DFT-PBE gives trigonal YScGaN3 (space group P3m1) (under biaxial strain of -0.75% in the (0001) plane) a strain component in the direction normal to (0001) of 0.365 %.

EAM (force field) predicts that cubic Fe (space group Im-3m) has an atomic volume of 11.6 Å3/atom. Experiment gives it a volume of 11.78 Å³/atom (298 K, diffraction).

DFT (LDA) gives tetragonal VO (space group I4/mmm) (strained +5.4% in shear between [110] and [001]) a theoretical E_gap of 0.00 eV.

DFT (LDA) gives Sn2CGe (space group R3m) (+0.75% biaxial strain in the (0001) plane) a strain component in the direction normal to (0001) of -0.428 %.

MACE-MPA-0+D3(BJ) (machine-learned potential) gives cotunnite HfO2 (space group Pnma) (+2% biaxial strain in the (010) plane) an atomic volume of 10.1 Å3/atom. In experiments on unstrained HfO2 (P21/c), the volume is 11.53 Å³/atom (diffraction).

PET-OMAD-S (machine-learned potential) gives tetragonal Sc4AlN5 (space group I4/mmm) a second-order elastic constant C44 of 173.2 GPa, a VRH Poisson's ratio of 0.174, a longitudinal sound velocity vl (polycrystalline) of 9.878 km s⁻¹, a polycrystalline shear wave velocity of 6.205 km s⁻¹ and a Debye temperature (elastic) of 924.3 K.

WC predicts that In2AlP2As (space group P3m1) has an effective mass of electrons of 0.06 mₑ.

PET-OMAD-S (machine-learned potential) gives monoclinic TaNbCN (space group Cm) an atomic volume of 11.0 Å3/atom.

PET-MAD-S 1.6 (machine-learned potential) predicts that trigonal Cd2Zn2Se2TeS (space group P3m1) (using the Hg2Zn2Se2TeS cell parameters) (remark: without LO-TO splitting) has a highest-frequency Γ mode without LO–TO splitting of 301 cm-1.

DFT-PBE predicts that rock-salt MgS (space group Fm-3m) has a reciprocal of the direction-averaged inverse hole effective mass of 0.498 mₑ.

DFT-PBEsol gives HfSnS4 (space group Cmmm) (-2.4% biaxial strain in the (001) plane, other dimensions held) a DOS within ~0.2 eV of EF of 0.079 states/eV per atom, a strain energy of 15.92 meV per atom and a ⟨σ∥⟩ (tension positive) of -4.921 GPa.

PET-MAD-S 1.6 (machine-learned potential) predicts that monoclinic Ir4CdAlB4 (space group C2/m) has an enthalpy of formation of -0.34 eV atom⁻¹.